{"compound": "Hf4Fe2Ga5", "space_group": "P2/m", "method": "r²SCAN", "site-resolved magnetic moment (Fe) [μB]": 1.41}
{"compound": "RhPd3Pt2", "space_group": "P4/mmm", "method": "r²SCAN", "site-resolved magnetic moment (Rh) [μB]": 1.22, "site-resolved magnetic moment (Pt) [μB]": 0.27}
{"compound": "KNa2PuCl6", "space_group": "R3", "method": "r²SCAN+rVV10", "site-resolved magnetic moment (Pu) [μB]": 4.71}
{"compound": "Ti2Mn", "space_group": "I4/mmm", "method": "r²SCAN", "site-resolved magnetic moment (Ti) [μB]": 0.59, "site-resolved magnetic moment (Mn) [μB]": -0.62}
{"compound": "Rb6NbP4", "space_group": "P63mc", "method": "r²SCAN+rVV10", "site-resolved magnetic moment (Nb) [μB]": -0.09}
{"compound": "Ti5VCo6", "space_group": "Immm", "method": "r²SCAN", "site-resolved magnetic moment (V) [μB]": 1.33}
{"compound": "EuMn2Sb2", "space_group": "P-3m1", "method": "r²SCAN+rVV10", "site-resolved magnetic moment (Eu) [μB]": 6.86, "site-resolved magnetic moment (Sb) [μB]": -0.02, "expt.": "ordered moment = 7 μB (for Eu, saturation magnetization)"}
{"compound": "Fe5CoGa2", "space_group": "Pbam", "method": "r²SCAN", "site-resolved magnetic moment (Co) [μB]": 1.78, "site-resolved magnetic moment (Ga) [μB]": -0.15}